At the DFT (r2SCAN) level, Al1 As1 Ga1 P1 (space group I2₁2₁2₁, No. 24) shows a shear modulus of 50 GPa and a modulus of elasticity of 125 GPa.
At the r2SCAN+U level, Ca1 Fe3 O32 P8 Zn8 (space group P1̄, No. 2) shows an average volume per atom of 12.4 Å^3/atom.
According to DFT (r2SCAN), Fe1 Mo3 Ta4 (space group Pmmm, No. 47) has an incompressibility of 227 GPa.
At the the study of doping limits (r2SCAN, against HSE06's band edges) level, Be2 N2 Sr1 (space group I4/mcm, No. 140) shows an n-type doping limit below the CBM of -0.93 eV, a p-type Fermi level limit above E_v of 0.41 eV and a higher of the two doping limits, each measured into the gap from its band edge of 0.41 eV.
At the r2SCAN+D4 level, Li2 O4 Te1 (space group P4₁22, No. 91) shows an incompressibility of 78 GPa.
At the r2SCAN+U level, PbNi7B16O32 (space group C2) shows a ΔE_f of -2.22 eV per atom.
At the DFT (r2SCAN) level, dolomite-type SrSn(BO3)2 (space group R-3) shows a volumetric mass density of 4.51 g/cc, an energy relative to competing phases of -17 meV per atom and a crystal binding energy relative to isolated atoms of 6.07 eV per atom.
According to r2SCAN+U, Cr1 Nb18 O36 Ti5 (space group P3, No. 143) has an average volume per atom of 13.1 Å^3/atom.
According to DFT (r2SCAN), B1 Sb1 Si2 (space group I4̄2d, No. 122) has a volumetric mass density of 4.24 g/cc, an energy relative to competing phases of 143 meV per atom and a crystal binding energy relative to isolated atoms of 4.38 eV per atom.
According to hybrid DFT (HSE06), Al1 O4 P1 (space group P2₁, No. 4) has a calculated minimum direct band gap of 7.54 eV.
According to r2SCAN+rVV10, Ca3 Rh1 Sb2 (space group Pnma, No. 62) has a volumetric mass density of 4.76 g/cc, an energy relative to competing phases of 53 meV per atom, a crystal binding energy relative to isolated atoms of 4.01 eV per atom and a N(E_F) of 0.32 per eV per atom.
At the DFT (r2SCAN) level, PtTiO4 (space group I41md) shows a net spin moment of 0.00 Bohr magnetons per atom.
According to r2SCAN+rVV10, the (100) surface of P (space group C2/m) has an ionisation energy of 6.27 eV.
At the hybrid DFT (HSE06) level, Ca3 P4 Pd2 Zn2 (space group P3̄m1, No. 164) shows a calculated band gap of 0.00 eV.
According to r2SCAN+rVV10, orthorhombic Sb₂Se₃ (space group Pnma, No. 62) has a net spin moment of 0.00 Bohr magnetons per atom.
At the r2SCAN+rVV10 level, Au1 Ge4 K3 (space group Pmmn, No. 59) shows a shear modulus of 11 GPa and a modulus of elasticity of 29 GPa.
At the DFT (r2SCAN) level, B1 ScSe (treated as non-magnetic) shows a ΔE_f of -1.80 eV per atom.
At the r2SCAN+U level, the point defect V_O⁰ in spinel ZnFe₂O₄ (space group Fd3̄m, No. 227) shows a change in net magnetic moment per vacancy of 2 Bohr magnetons.
At the r2SCAN+rVV10 level, C3 Y3 Zn1 (space group Pmma, No. 51) shows a ΔE_f of -0.45 eV per atom.
According to DFT (r2SCAN), As2 Ba3 O8 (space group R3̄m, No. 166) has an average volume per atom of 15.8 Å^3/atom. When As2 Ba3 O8 (R-3m) is measured, the volume is 15.63 Å³/atom (diffraction).
At the r2SCAN+U level, Ba1 Ca1 O7 V2 (space group P2₁/c, No. 14) (element: O) shows a formation energy of a surface O vacancy of 4.71 eV.
At the DFT (r2SCAN) level, Ge1 La1 Sc1 (space group I4/mmm, No. 139) shows a volumetric mass density of 5.44 g/cc, an energy relative to competing phases of -39 meV per atom and a N(E_F) of 0.50 per eV per atom.
At the DFT (r2SCAN) level, Ge4 Hf1 Ti1 (space group Amm2, No. 38) shows an average volume per atom of 17.0 Å^3/atom.
At the DFT (r2SCAN) level, Heusler Pd₂MnSn shows a calculated band gap of 0.00 eV.